DFT results

When monoclinic Ga₄AlP₃Sb₂ (Cm, no. 8) is calculated with r²SCAN, the lattice constant a is 13.44 Å, the lattice constant b is 4.047 Å and the lattice constant c is 9.895 Å.
We ran PBEsol on Lu substituting for La in Ba2LaNbO6 (C2/m) (1 in 4) and found that its lattice constant a is 10.39 Å, its lattice constant b is 6.006 Å, its lattice constant c is 6.073 Å, its mean distance from the doped site to its 6 nearest neighbours is 2.234 Å and its change in volume per atom is -2.026 %.
When tetragonal Pt₂Cu₃ (P4₂/m, no. 84) is calculated with r²SCAN, the lattice constant a is 5.837 Å and the lattice constant c is 3.844 Å.
We ran r²SCAN on Al-site Sn (next to 6 Al, 1 Pt and 7 Rh) in monoclinic Rh₅PtAl₆ (C2/m, no. 12) (site fraction 1/18) and found that its lattice constant a is 4.138 Å, its lattice constant b is 12.40 Å, its lattice constant c is 6.378 Å, its mean distance from the doped site to its 14 nearest neighbours is 2.831 Å and its change in volume per atom is 1.646 %.
We ran r²SCAN on Hf-site Y in tetragonal Hf₄AlP (P4/mcc, no. 124) (site fraction 1/16) and found that its lattice constant a is 6.578 Å, its lattice constant c is 5.314 Å, its mean distance from the doped site to its 5 nearest neighbours is 2.888 Å and its change in volume per atom is 1.746 %.
When orthorhombic VNbO₄ (Pmma, no. 51) is calculated with r²SCAN, the lattice constant a is 6.202 Å, the lattice constant b is 3.971 Å and the lattice constant c is 8.594 Å.
We ran r²SCAN on monoclinic Au₄AgIn (P2/m, no. 10) and found that its lattice constant a is 4.240 Å, its lattice constant b is 4.281 Å, its lattice constant c is 6.337 Å, its density is 15.48 g/cm³, its mean distance to the nearest neighbour is 2.898 Å and its mean distance from In to its 12 nearest neighbours is 2.943 Å.
We ran r²SCAN on Pd-site Ag in cubic TaPdCu₄ (F4̄3m, no. 216) (site fraction 1/4) and found that its lattice constant a is 6.763 Å, its mean distance from the doped site to its 16 nearest neighbours is 2.853 Å and its change in volume per atom is 0.791 %.
We ran r²SCAN on thortveitite-type Sc₂Si₂O₇ and found that its lattice constant a is 6.524 Å, its lattice constant b is 8.520 Å, its lattice constant c is 4.694 Å, its density is 3.368 g/cm³, its mean distance to the nearest neighbour is 1.710 Å and its β of the conventional cell is 102.7 °. In experiments on it, a = 6.503, b = 8.498, c = 4.682 Å (structure refinement, on the paper's own axes) and the density is 3.39 g/cm³.
We ran r²SCAN on tetragonal ZrAuIn₂ (P4/mmm, no. 123) and found that its lattice constant a is 4.405 Å, its lattice constant c is 4.246 Å, its density is 10.44 g/cm³, its mean distance to the nearest neighbour is 3.059 Å and its mean distance from Zr to its 12 nearest neighbours is 3.078 Å.
We ran r²SCAN on monoclinic Rb₂FeI₄ (P2₁, no. 4) and found that its lattice constant a is 7.848 Å, its lattice constant b is 8.339 Å and its lattice constant c is 10.24 Å.
We ran PBEsol on beta′-MoO₃ (P2₁/c, no. 14) and found that its lattice constant a is 7.253 Å, its lattice constant b is 7.649 Å, its lattice constant c is 10.67 Å and its β of the conventional cell is 132.6 °. In the lab, MoO3 (P21/c) shows a = 7.425 Å (neutron powder diffraction, on the paper's own axes).
We ran r2SCAN+D3(BJ) on Cl substituting for S (site 5 of 5) in Sn4S5SeTe2 (Pm) (1 in 10) and found that its lattice constant a is 6.605 Å, its lattice constant b is 3.821 Å, its lattice constant c is 12.37 Å, its mean distance from the doped site to its 3 nearest neighbours is 2.813 Å and its change in volume per atom is 1.401 %.
We ran r²SCAN on orthorhombic Ta₃WMo₂ (Cmmm, no. 65) and found that its lattice constant a is 4.642 Å, its lattice constant b is 9.652 Å, its lattice constant c is 4.475 Å, its density is 15.22 g/cm³, its mean distance to the nearest neighbour is 2.755 Å and its shortest distance between two atoms is 2.754 Å.
When orthorhombic FeB (Pnma, no. 62) is calculated with PBEsol, the lattice constant a is 5.320 Å, the lattice constant b is 2.939 Å, the lattice constant c is 3.958 Å, the density is 7.155 g/cm³, the mean distance to the nearest neighbour is 1.955 Å and the mean distance from Fe to its 7 nearest neighbours is 2.120 Å. In the lab, FeB (Pnma) shows a = 5.501, b = 2.948, c = 4.06 Å (powder X-ray diffraction, on the paper's own axes) and a density of 6.75 g/cm³.
We ran r²SCAN on orthorhombic CdHg₄SSe₄ (Imm2, no. 44) and found that its lattice constant a is 4.342 Å, its lattice constant b is 4.343 Å, its lattice constant c is 30.43 Å, its density is 7.307 g/cm³, its mean distance to the nearest neighbour is 2.641 Å and its shortest distance between two atoms is 2.586 Å.
When Pb substituting for In (next to 4 P) in AgIn3P2Se2 (P-4m2) (1 in 12) is calculated with r²SCAN, the lattice constant a is 4.223 Å, the lattice constant c is 12.25 Å, the mean distance from the doped site to its 4 nearest neighbours is 2.710 Å and the change in volume per atom is 1.516 %.
We ran r²SCAN on Sr-site La in tetragonal Sr₂Pt₃AgAl₄ (P4̄m2, no. 115) (site fraction 1/8) and found that its lattice constant a is 4.442 Å, its lattice constant c is 10.21 Å, its mean distance from the doped site to its 16 nearest neighbours is 3.376 Å and its change in volume per atom is -0.207 %.
We ran r²SCAN on Si-site Cu (site 5 of 8) in 24R-SiC (R3m, no. 160) (3.12% Cu doping) and found that its lattice constant a is 3.082 Å, its lattice constant c is 60.56 Å, its mean distance from the doped site to its 4 nearest neighbours is 2.003 Å and its change in volume per atom is 0.419 %.
We ran r²SCAN on Ba-site K in triclinic BaPtBi₃ (P1, no. 1) (site fraction 1/6) and found that its lattice constant a is 6.614 Å, its lattice constant b is 6.610 Å, its lattice constant c is 7.135 Å, its mean distance from the doped site to its 16 nearest neighbours is 3.829 Å and its change in volume per atom is -0.684 %.
We ran r²SCAN on rhombohedral IrNiGe₂Si₂ (R3̄m, no. 166) and found that its lattice constant a is 3.995 Å and its lattice constant c is 19.80 Å.
When Rh-site Ni in rhombohedral La₆RhCo (R3̄, no. 148) (site fraction 1/4) is calculated with r²SCAN, the lattice constant a is 6.845 Å, the lattice constant c is 19.78 Å, the mean distance from the doped site to its 6 nearest neighbours is 2.847 Å and the change in volume per atom is -1.335 %.
When Ca2Zn3Al (P63/mmc) is calculated with r²SCAN, the lattice constant a is 5.617 Å, the lattice constant c is 8.724 Å, the density is 4.226 g/cm³, the mean distance to the nearest neighbour is 2.860 Å and the shortest distance between two atoms is 2.729 Å.
We ran HSE06 on O-site B (4-fold site) in orthorhombic Pb₃O₄ (Pbam, no. 55) (site fraction 1/16) (remark: doubtful: the cell may not be fully relaxed) and found that its lattice constant a is 7.301 Å, its lattice constant b is 10.06 Å, its lattice constant c is 3.482 Å, its mean distance from the doped site to its 4 nearest neighbours is 2.482 Å and its change in volume per atom is 4.597 %.
We ran r²SCAN on Ag substituting for Zn in RuRhZnSn (F-43m) (1 in 8) and found that its lattice constant a is 6.214 Å, its mean distance from the doped site to its 8 nearest neighbours is 2.746 Å and its change in volume per atom is 0.895 %.
We ran rVV10 on C substituting for N in ZnN2F2 (C2/m) (1 in 14) and found that its lattice constant a is 5.602 Å, its lattice constant b is 3.235 Å, its lattice constant c is 7.795 Å, its mean distance from the doped site to its nearest neighbour is 1.170 Å and its change in volume per atom is 0.113 %.
When Mo substituting for Hf (4-fold site) in Hf2Ti6C5 (Cm) (1 in 4) is calculated with r²SCAN, the lattice constant a is 10.68 Å, the lattice constant b is 6.183 Å, the lattice constant c is 6.128 Å, the mean distance from the doped site to its 4 nearest neighbours is 2.158 Å and the change in volume per atom is -2.110 %.
When hexagonal Ta₂NbWS₈ (P6̄m2, no. 187) is calculated with r2SCAN+rVV10, the lattice constant a is 3.288 Å and the lattice constant c is 24.69 Å.
We ran HSE06 on Cs2SnCl6 (P-3m1) and found that its lattice constant a is 7.382 Å and its lattice constant c is 6.376 Å.
When Sn substituting for Al (12-fold site) in Ti6Ni7Al16 (Fm-3m) (1 in 16) is calculated with r²SCAN, the lattice constant a is 11.81 Å, the mean distance from the doped site to its 12 nearest neighbours is 2.754 Å and the change in volume per atom is 1.867 %.
We ran r²SCAN on Al-site Si (site 2 of 3) in monoclinic In₂Ga₃Al₃P₈ (Pm, no. 6) (site fraction 1/6) and found that its lattice constant a is 6.862 Å, its lattice constant b is 3.924 Å, its lattice constant c is 12.98 Å, its mean distance from the doped site to its 4 nearest neighbours is 2.327 Å and its change in volume per atom is -0.647 %.
We ran r²SCAN on NaCr5Se8 (C2/m) and found that its lattice constant a is 19.06 Å, its lattice constant b is 3.665 Å and its lattice constant c is 8.986 Å.